DFT results

formula  space group  case  theory  result  measured
AgAlTeS  No. 9  -  HSE06  formation energy -0.67 eV per atom  -
MnFe3Al4  No. 139  -  r²SCAN  volume 12.8 Å³ per atom  -
(010) Zn3SeS2 surface  No. 9  -  r2SCAN+rVV10  surface energy 0.61 J/m²  -
(100) face-centered cubic Ru surface  -  sites: 2  the study of adsorption in the RPA (on RPBE's orbitals and structures)  energy of CO on one atom less that at its best other site, in the RPA -0.10 eV  -
α-quartz-type GaAsO4  -  -  r²SCAN  volume 13.8 Å³ per atom  volume 13.63 Å³/atom (293 K, diffraction)
Sc2Ti2O7  No. 227  -  r2SCAN+rVV10, without spin-orbit coupling, averaged at 300 K, over all directions  mean hole mass 1.15 mₑ  -
Sr2Ni  No. 62  -  r²SCAN  shear modulus 10 GPa; Young's modulus 25 GPa  -
W54N  No. 123  spin polarisation off  r²SCAN  volume 15.8 Å³ per atom  -
Mg2Au5Al  No. 55  -  r²SCAN  formation energy -0.47 eV per atom  -
(101) CaBe2Ge2-type CeNi2As2 surface  -  -  r²SCAN  work function 3.00 eV  -
Hf3MoC4  No. 166  Br_i center  r²SCAN  change of the cell's net moment with one Br atom added 0.00 μB  -
Sc2MoO6  No. 136  -  r²SCAN  density 4.45 g/cm³; energy above competing phases 50 meV/atom; cohesive energy 6.47 eV/atom  -